First-principles data

Within r2SCAN meta-GGA, Sc₇Ta₂N₇ (R3m) (remark: the magnetic order is undecided) is found to have a maximum local moment m_max of 0.13 Bohr magnetons, a magnetisation μ0M of 0.03 T and a magnitude of the spin polarization at the Fermi level of 3 %.
Within r²SCAN+rVV10, Nb₃SeS₄ (P3m1) (remark: the magnetic order is undecided) is found to have a maximum local moment m_max of 0.45 Bohr magnetons, a magnetisation μ0M of 0.09 T, a magnitude of the spin polarization at the Fermi level of 56 % and an energy of the lowest non-ferromagnetic order relative to the ferromagnetic state of 0.0 meV per magnetic atom.
Ba₂Sr₂Ni₈CrV₇O₃₂ (P1) was studied in r²SCAN+U, where its maximum local moment m_max equals 1.68 Bohr magnetons, its magnetisation μ0M equals 0.00 T and its energy of the lowest non-ferromagnetic order relative to the ferromagnetic state equals -24 meV per magnetic atom.
When Cr2WO6 (P42/mnm) is measured, the ordered moment is 2.14 μB (for Cr, 4.2 K). Cr₂WO₆ (P-31m) was studied in r2SCAN meta-GGA, where its maximum local moment m_max equals 2.29 Bohr magnetons, its magnetisation μ0M equals 0.00 T and its energy of the lowest non-ferromagnetic order relative to the ferromagnetic state equals -113 meV per magnetic atom.
Ce₄NiSb₄ (P6₃/mmc) was studied in r2SCAN meta-GGA (remark: the magnetic order is undecided), where its maximum local moment m_max equals 1.03 Bohr magnetons, its magnetisation μ0M equals 0.00 T, its magnitude of the spin polarization at the Fermi level equals 0.00 % and its energy of the lowest non-ferromagnetic order relative to the ferromagnetic state equals -1 meV per magnetic atom.
Zn2Al4Cr6Te15 (P31m) was studied in r²SCAN+rVV10 (remark: the magnetic order is undecided), where its maximum local moment m_max equals 3.59 Bohr magnetons, its magnetisation μ0M equals 0.34 T, its magnitude of the spin polarization at the Fermi level equals 100 % and its energy of the lowest non-ferromagnetic order relative to the ferromagnetic state equals 0.0 meV per magnetic atom.
KNi8Be4P3 (P4/mmm) was studied in r2SCAN meta-GGA (remark: the magnetic order is undecided), where its maximum local moment m_max equals 0.27 Bohr magnetons, its magnetisation μ0M equals 0.03 T, its magnitude of the spin polarization at the Fermi level equals 0.00 % and its energy of the lowest non-ferromagnetic order relative to the ferromagnetic state equals 1 meV per magnetic atom.
When Co3B (Fe3C type, Pnma) is measured, the saturation moment per atom is 0.833 μB. When Co3B (Pnma) is measured, the ordered moment is 1.116 μB (for Co, saturation magnetization). tricobalt boride (Co₃B) (I4/mcm) was studied in r2SCAN meta-GGA, where its maximum local moment m_max equals 1.78 Bohr magnetons, its magnetisation μ0M equals 1.38 T, its magnitude of the spin polarization at the Fermi level equals 49 % and its energy of the lowest non-ferromagnetic order relative to the ferromagnetic state equals 141 meV per magnetic atom.
Experimentally, ScFeGe (P-62m) has an ordered moment of 0.53 μB (for Fe, at 4 K, by neutron diffraction, on a single crystal). ScFeGe (P-62m) was studied in r2SCAN meta-GGA, where its maximum local moment m_max equals 2.79 Bohr magnetons, its magnetisation μ0M equals 0.00 T, its magnitude of the spin polarization at the Fermi level equals 0.00 % and its energy of the lowest non-ferromagnetic order relative to the ferromagnetic state equals -9.1 meV per magnetic atom.
Within r2SCAN meta-GGA, PaB₂C (R-3m) is found to have a maximum local moment m_max of 0.47 Bohr magnetons, a magnetisation μ0M of 0.00 T, a magnitude of the spin polarization at the Fermi level of 0.00 % and an energy of the lowest non-ferromagnetic order relative to the ferromagnetic state of -5 meV per magnetic atom.
Within HSE06 hybrid DFT, CeSc₆In₉(BO₃)₁₆ (R-3) (remark: the magnetic order is undecided) is found to have a maximum local moment m_max of 0.94 Bohr magnetons and a magnetisation μ0M of 0.01 T.
NiHf(BO3)2 (P2/c) was studied in r²SCAN+U, where its maximum local moment m_max equals 1.74 Bohr magnetons, its magnetisation μ0M equals 0.00 T and its energy of the lowest non-ferromagnetic order relative to the ferromagnetic state equals -3 meV per magnetic atom.
Ca₃VO₄ (I4/mmm) was studied in r²SCAN+U, where its maximum local moment m_max equals 2.27 Bohr magnetons, its magnetisation μ0M equals 0.00 T and its energy of the lowest non-ferromagnetic order relative to the ferromagnetic state equals -44 meV per magnetic atom.
MnV₂S₃ (P6₃/mcm) was studied in r2SCAN meta-GGA, where its maximum local moment m_max equals 4.22 Bohr magnetons, its magnetisation μ0M equals 0.00 T and its energy of the lowest non-ferromagnetic order relative to the ferromagnetic state equals -269 meV per magnetic atom.
Within HSE06 hybrid DFT, Ni₂GeAs₂TeO₁₂ (P312) is found to have a maximum local moment m_max of 1.79 Bohr magnetons, a magnetisation μ0M of 0.00 T and an energy of the lowest non-ferromagnetic order relative to the ferromagnetic state of -3 meV per magnetic atom.
Within r2SCAN meta-GGA, NiPtP₆ (C2/m) is found to have a maximum local moment m_max of 0.31 Bohr magnetons, a magnetisation μ0M of 0.00 T, a magnitude of the spin polarization at the Fermi level of 0.00 % and an energy of the lowest non-ferromagnetic order relative to the ferromagnetic state of -5 meV per magnetic atom.